GGA-PBEsol gives HfNbCN [P4/mmm] a N(E) within ~0.2 eV of E_F of 0.350 states/eV per atom and an average electron speed at the Fermi level of 8.005 10⁵ m/s.
PET-OMAD-S (machine-learned potential) predicts that In₂YAlN₄ [No. 6] has a G_H of 48.64 GPa, a Young's modulus E in the Hill approximation of 130.5 GPa, a Poisson's ratio (Voigt–Reuss–Hill average) of 0.341, a longitudinal wave velocity of the polycrystalline aggregate of 5.940 km s⁻¹, a transverse sound velocity v_t of the polycrystalline aggregate of 2.916 km s⁻¹ and an elastic-constant Debye temperature T_D of 399.2 K.
DFT-LDA predicts that Sr2HfRuO6 [P4/mbm] (+2% biaxial strain in the (001) plane) has a cell volume per atom of 13 A^3/atom.
r²SCAN+D3(BJ) predicts that A-type La₂O₃ (+1% uniaxial strain along [0001]) (remark: doubtful) has a reciprocal of the direction-averaged inverse hole effective mass of 1.843 m_e.
PW91 gives Mg₂AsCl [No. 160] (+2.25% uniaxial strain along [0001]) a cell volume per atom of 28 A^3/atom.
DFT-LDA predicts that CoAgCu2 [Pmm2] (-0.8% uniaxial strain along [001]) has a N(E) within ~0.2 eV of E_F of 0.904 states/eV per atom, an average electron speed at the Fermi level of 2.878 10⁵ m/s, a near-E_F spin polarization of -60.35 % and a largest on-site spin moment of 1.424 Bohr magnetons.
GGA-PBEsol predicts that CoNi₂Ge₆ [No. 71] (on the lattice of CoNi2Si6) has a nearest-neighbor distance averaged over all atoms of 2.308 Å and an avg. NN distance at the Ge site (4 neighbors) of 2.314 Å.
LAK predicts that WTaIrPt [No. 25] (at 8 GPa) has a N(E) within ~0.2 eV of E_F of 0.597 states/eV per atom and an average electron speed at the Fermi level of 4.488 10⁵ m/s.
GGA-PBEsol predicts that NbTa₂CN₂ [No. 187] has a mass per unit volume of 12.63 g/cm^3, a nearest-neighbor distance averaged over all atoms of 2.217 Å, an a-axis lattice constant of 2.962 Å, a c lattice constant of 8.564 Å and an avg. NN distance at the Ta site (6 neighbors) of 2.235 Å.
As measured, FeAs2 (Pnnm) has a = 5.291, b = 5.987, c = 2.88 Å (powder XRD, on the paper's own axes) and a density of 7.4 g/cm³ (loellingite). GGA-PBEsol gives FeAs2 [Pnnm] an a-axis lattice constant of 5.252 Å, a b-axis length of 5.911 Å, a c lattice constant of 2.842 Å, a mass per unit volume of 7.743 g/cm^3 and a nearest-neighbor distance averaged over all atoms of 2.328 Å.
GGA-PBE predicts that ordered Hf₀.₅Zr₀.₅SiO₄ [No. 119] (+1.6% biaxial strain in the (001) plane, other dimensions held) (remark: doubtful) has a reciprocal of the direction-averaged inverse hole effective mass of 2.377 m_e.
In the lab, unstrained Ir (Fm-3m) shows a band gap of 0 eV (a metal, no gap). DFT-LDA predicts that hexagonal close-packed Ir (-2% biaxial strain in the (0001) plane) has a calculated bandgap of 0.0 eV.
GGA-PBE predicts that zircon-type GdVO₄ (+2% biaxial strain in the (110) plane) has a magnetic moment per atom of 1.2 μ_B/atom.
MACE-MPA-0 (machine-learned potential) gives V₂STe₂ [No. 156] (-1.2% biaxial strain in the (0001) plane) a strain energy E_s of 2.406 meV atom⁻¹ and a half-trace of the in-plane stress tensor (compression negative) of -1.342 GPa.
r²SCAN gives CdNiSe₂ [No. 160] (+0.8% biaxial strain in the (0001) plane) a N(E) within ~0.2 eV of E_F of 0.467 states/eV per atom, an average electron speed at the Fermi level of 3.424 10⁵ m/s, a near-E_F spin polarization of -31.95 % and a largest on-site spin moment of 1.179 Bohr magnetons.
PW91 predicts that Ba₃Ag₂ [No. 148] (-1% uniaxial strain along [11-20]) has a N(E) within ~0.4 eV of E_F of 0.842 states/eV per atom.